{"formula": "orthorhombic magnesium silicon nitride", "case": "+2.4% [100] uniaxial strain", "xc": "DFT (r2SCAN)", "lattice constant a [Å]": 5.398, "lattice constant b [Å]": 6.390, "lattice constant c [Å]": 4.974, "density [g/cm³]": 3.113, "mean distance to the nearest neighbour [Å]": 1.826, "shortest distance from N to its first shell of neighbours [Å]": 1.732, "experiment": "MgSiN2 (Pna21): a = 5.271, b = 6.469, c = 4.984 Å (10 K, time-of-flight neutron powder diffraction, on the paper's own axes); unstrained MgSiN2 (Pna21): density 3.12 g/cm³ (X-ray density, X-ray powder diffraction)"}
{"formula": "Ta2O5 (tantalum(V) oxide)", "sg": "Pmmn, #59", "case": "(100)-plane biaxial strain: -0.8%", "xc": "DFT (r2SCAN)", "lattice constant a [Å]": 3.862, "lattice constant b [Å]": 12.90, "lattice constant c [Å]": 3.845, "density [g/cm³]": 7.661, "longest distance from O to its first shell of neighbours [Å]": 2.184, "strain normal to the (100) plane [%]": 0.667, "experiment": "unstrained Ta2O5 (phase not stated): density 8.02 g/cm³"}
{"formula": "NaCdI3", "sg": "C2/m, #12", "xc": "rVV10", "remark": "doubtful", "lattice constant a [Å]": 15.85, "lattice constant c [Å]": 10.41, "β of the conventional cell [°]": 99.72}
{"formula": "Bi3InS6", "sg": "R3m, #160", "xc": "r²SCAN+D3(BJ)", "lattice constant a [Å]": 3.957, "lattice constant c [Å]": 55.61, "density [g/cm³]": 6.170, "mean distance to the nearest neighbour [Å]": 2.716, "shortest distance from Bi to its first shell of neighbours [Å]": 2.705, "longest distance from Bi to its first shell of neighbours [Å]": 2.968}
{"formula": "Bi2O2Te (bismuth oxytelluride)", "sg": "I4/mmm, #139", "case": "+2% [001] uniaxial strain", "xc": "DFT (r2SCAN)", "lattice constant a [Å]": 3.972, "lattice constant c [Å]": 13.05, "density [g/cm³]": 9.317, "mean distance to the nearest neighbour [Å]": 2.566, "shortest distance from Bi to its first shell of neighbours [Å]": 2.342, "longest distance from Bi to its first shell of neighbours [Å]": 2.342, "experiment": "unstrained Bi2O2Te (tetragonal layered, I4/mmm): a = 3.98, c = 12.7 Å"}
{"formula": "Sb2S2Te", "sg": "Cm, #8", "xc": "rVV10", "lattice constant a [Å]": 7.113, "lattice constant b [Å]": 4.108, "lattice constant c [Å]": 9.806, "density [g/cm³]": 5.199, "mean distance to the nearest neighbour [Å]": 2.877, "mean distance from Sb to its 6 nearest neighbours [Å]": 2.917}
{"formula": "RbMg4Sb3", "sg": "P4/mmm, #123", "case": "under 4 GPa", "xc": "hybrid DFT (HSE06)", "lattice constant a [Å]": 4.558, "lattice constant c [Å]": 10.62, "density [g/cm³]": 4.124, "mean distance to the nearest neighbour [Å]": 2.908, "shortest distance from Sb to its first shell of neighbours [Å]": 2.766, "longest distance from Sb to its first shell of neighbours [Å]": 2.897}
{"formula": "Ba2Au3Ga", "sg": "Pmm2, #25", "xc": "DFT (r2SCAN)", "lattice constant a [Å]": 4.366, "lattice constant b [Å]": 4.733, "lattice constant c [Å]": 8.182, "density [g/cm³]": 9.185, "mean distance to the nearest neighbour [Å]": 2.916}
{"formula": "KMnTe2", "sg": "I-4m2, #119", "xc": "DFT-PBEsol", "lattice constant a [Å]": 4.302, "lattice constant c [Å]": 13.53, "density [g/cm³]": 4.633, "mean distance to the nearest neighbour [Å]": 2.844}
{"formula": "Ba2FeTaO6 (barium iron tantalate)", "sg": "Fm-3m, #225", "xc": "hybrid DFT (HSE06)", "remark": "not the ground state", "lattice constant a [Å]": 8.097, "density [g/cm³]": 7.600, "mean distance to the nearest neighbour [Å]": 2.174, "mean distance from Ba to its 12 nearest neighbours [Å]": 2.863}
{"formula": "Ta5Mo", "sg": "P-3m1", "xc": "DFT (r2SCAN)", "lattice constant a [Å]": 4.634, "lattice constant c [Å]": 5.674, "density [g/cm³]": 15.75, "mean distance to the nearest neighbour [Å]": 2.817}
{"formula": "GaAlP2", "sg": "C2/m", "case": "at 2 GPa", "xc": "DFT (r2SCAN)", "lattice constant a [Å]": 13.00, "lattice constant b [Å]": 3.821, "lattice constant c [Å]": 6.616, "density [g/cm³]": 3.254, "mean distance to the nearest neighbour [Å]": 2.284, "shortest distance from Ga to its first shell of neighbours [Å]": 2.369}
{"formula": "PdS2Cl6", "sg": "P-1", "case": "at 4 GPa", "xc": "HSE06+D3", "lattice constant a [Å]": 3.904, "lattice constant b [Å]": 6.715, "lattice constant c [Å]": 7.855, "density [g/cm³]": 3.251, "mean distance to the nearest neighbour [Å]": 2.084, "shortest distance from Cl to its first shell of neighbours [Å]": 1.981}
{"formula": "CaCoAgGe2", "sg": "F222", "xc": "DFT-PBEsol", "lattice constant a [Å]": 5.860, "lattice constant b [Å]": 5.873, "lattice constant c [Å]": 10.36, "density [g/cm³]": 6.562, "mean distance to the nearest neighbour [Å]": 2.612, "mean distance from Ag to its 4 nearest neighbours [Å]": 2.468}
{"formula": "RbK4CuO2Se", "sg": "P4/mmm, #123", "xc": "DFT (r2SCAN)", "lattice constant a [Å]": 5.266, "lattice constant c [Å]": 9.061, "density [g/cm³]": 2.751, "mean distance to the nearest neighbour [Å]": 2.475}
{"formula": "Na2ScSbS4", "sg": "P2/m", "xc": "DFT (r2SCAN)", "lattice constant a [Å]": 6.762, "lattice constant b [Å]": 3.856, "lattice constant c [Å]": 6.949, "density [g/cm³]": 3.296, "mean distance to the nearest neighbour [Å]": 2.701, "β of the conventional cell [°]": 108.5}
{"formula": "TiSn3S6Te2", "sg": "P3m1, #156", "case": "-1.5% [11-20] uniaxial strain", "xc": "r²SCAN+D3(BJ)", "lattice constant a [Å]": 3.690, "lattice constant c [Å]": 24.73, "density [g/cm³]": 4.898, "mean distance to the nearest neighbour [Å]": 2.587, "shortest distance from Te to its first shell of neighbours [Å]": 2.805, "longest distance from Te to its first shell of neighbours [Å]": 2.885}
{"formula": "K3MgCoBiO6", "sg": "C2, #5", "xc": "hybrid DFT (HSE06)", "lattice constant a [Å]": 5.572, "lattice constant b [Å]": 9.666, "lattice constant c [Å]": 6.342, "density [g/cm³]": 5.137, "mean distance to the nearest neighbour [Å]": 2.267, "β of the conventional cell [°]": 106.9}
{"formula": "L12 ZrAl3", "sg": "Pm-3m", "case": "at 12 GPa", "xc": "DFT (r2SCAN)", "lattice constant a [Å]": 3.964, "density [g/cm³]": 4.590, "mean distance to the nearest neighbour [Å]": 2.803, "shortest distance from Zr to its first shell of neighbours [Å]": 2.803, "longest distance from Zr to its first shell of neighbours [Å]": 2.803, "change in volume [%]": -8.639, "experiment": "ZrAl3 (L1_2, Pm-3m) at ambient pressure: a = 4.05 Å (precipitate in Al-Li alloys); ZrAl3 (tetragonal, I4/mmm) at ambient pressure: density 4.1 g/cm³"}
{"formula": "TiAl3-type TaPd3", "xc": "DFT (r2SCAN)", "lattice constant a [Å]": 3.895, "lattice constant c [Å]": 8.004, "density [g/cm³]": 13.68, "mean distance to the nearest neighbour [Å]": 2.754, "shortest distance from Pd to its first shell of neighbours [Å]": 2.754, "longest distance from Pd to its first shell of neighbours [Å]": 2.792, "experiment": "a = 3.88, c = 7.978 Å (diffraction)"}
{"formula": "In2AlN3", "sg": "Cmc21, #36", "xc": "DFT (r2SCAN)", "lattice constant a [Å]": 10.21, "lattice constant b [Å]": 5.874, "lattice constant c [Å]": 5.442, "density [g/cm³]": 6.080, "mean distance to the nearest neighbour [Å]": 1.981}
{"formula": "B3NP2", "sg": "Imm2, #44", "case": "+3.6% [001] uniaxial strain", "xc": "DFT (r2SCAN)", "lattice constant a [Å]": 2.993, "lattice constant b [Å]": 8.977, "lattice constant c [Å]": 4.397, "density [g/cm³]": 3.047, "mean distance to the nearest neighbour [Å]": 1.737, "shortest distance from P to its first shell of neighbours [Å]": 1.942}
{"formula": "BSi2As", "sg": "I-42d", "case": "+0.75% biaxial strain in the (001) plane", "xc": "hybrid DFT (HSE06)", "lattice constant a [Å]": 5.114, "lattice constant c [Å]": 9.981, "density [g/cm³]": 3.611, "mean distance to the nearest neighbour [Å]": 2.120, "shortest distance from As to its first shell of neighbours [Å]": 2.395, "longest distance from As to its first shell of neighbours [Å]": 2.395}
{"formula": "BaAgGaGe2", "sg": "I-4m2, #119", "xc": "DFT (r2SCAN)", "lattice constant a [Å]": 4.648, "lattice constant c [Å]": 10.61, "density [g/cm³]": 6.670, "mean distance to the nearest neighbour [Å]": 2.802}
{"formula": "LaBiO2Se", "sg": "P21/m, #11", "case": "-1.5% [001] uniaxial strain", "xc": "DFT (r2SCAN)", "lattice constant a [Å]": 6.859, "lattice constant b [Å]": 4.128, "lattice constant c [Å]": 7.761, "density [g/cm³]": 7.217, "mean distance to the nearest neighbour [Å]": 2.463, "shortest distance from La to its first shell of neighbours [Å]": 2.384}
{"formula": "ordered Ga0.2Al0.8N", "sg": "I4/m, #87", "case": "+1% [001] uniaxial strain", "xc": "DFT (r2SCAN)", "lattice constant a [Å]": 6.428, "lattice constant c [Å]": 4.114, "density [g/cm³]": 4.840, "mean distance to the nearest neighbour [Å]": 2.008, "shortest distance from N to its first shell of neighbours [Å]": 1.998, "longest distance from N to its first shell of neighbours [Å]": 2.075}
{"formula": "MgScTiCSn", "sg": "Pmmm, #47", "case": "+0.75% [010] uniaxial strain", "xc": "DFT (r2SCAN)", "lattice constant a [Å]": 4.272, "lattice constant b [Å]": 4.391, "lattice constant c [Å]": 4.508, "density [g/cm³]": 4.867, "mean distance to the nearest neighbour [Å]": 2.357, "shortest distance from Ti to its first shell of neighbours [Å]": 2.136}
{"formula": "chalcopyrite silver aluminum diselenide", "xc": "DFT (r2SCAN)", "lattice constant a [Å]": 5.997, "lattice constant c [Å]": 10.93, "density [g/cm³]": 4.947, "mean distance to the nearest neighbour [Å]": 2.462, "mean distance from Al to its 4 nearest neighbours [Å]": 2.395, "experiment": "a = 5.968, c = 10.77 Å (chalcopyrite, 298 K), density 5.07 g/cm³ (chalcopyrite, X-ray)"}
{"formula": "PbSi3CGe3", "sg": "Amm2", "case": "+0.75% biaxial strain in the (010) plane", "xc": "DFT (r2SCAN)", "lattice constant a [Å]": 3.706, "lattice constant b [Å]": 8.243, "lattice constant c [Å]": 10.17, "density [g/cm³]": 5.573, "mean distance to the nearest neighbour [Å]": 2.250, "shortest distance from Si to its first shell of neighbours [Å]": 1.947}
{"formula": "ordered In0.5Ga0.5N", "sg": "R3m, #160", "xc": "DFT (r2SCAN)", "lattice constant a [Å]": 3.360, "lattice constant c [Å]": 16.59, "density [g/cm³]": 6.531, "mean distance to the nearest neighbour [Å]": 1.997, "shortest distance from Ga to its first shell of neighbours [Å]": 1.923, "longest distance from Ga to its first shell of neighbours [Å]": 2.030}
{"formula": "Li3TaO4 (trilithium tantalate)", "sg": "C2/m, #12", "case": "(001)-plane biaxial strain: -3%", "xc": "DFT-PBEsol", "lattice constant a [Å]": 9.506, "lattice constant b [Å]": 2.943, "lattice constant c [Å]": 5.164, "density [g/cm³]": 6.221, "mean distance to the nearest neighbour [Å]": 1.993, "shortest distance from Ta to its first shell of neighbours [Å]": 1.948}
{"formula": "MgZn2O3", "sg": "I4/mmm, #139", "xc": "DFT (r2SCAN)", "lattice constant a [Å]": 3.008, "lattice constant c [Å]": 12.74, "density [g/cm³]": 5.847, "mean distance to the nearest neighbour [Å]": 2.116, "shortest distance from Zn to its first shell of neighbours [Å]": 2.127, "longest distance from Zn to its first shell of neighbours [Å]": 2.137}